- FeWO$_{4}$Cl (No. 59), up-up-down-down spin configuration: HSE maximum site-projected spin moment 4.190 μ_B, total energy with respect to the ferromagnetically initialised state -2.689 meV per Fe atom
- Tb$_{2}$O$_{2}$S (No. 139): GGA-PBEsol maximum site-projected spin moment 5.800 μ_B; vs measured: Tb2O2S (P-3m1): ordered moment = 7.2 μB (single crystal, for Tb, 4.2 K, single-crystal neutron diffraction)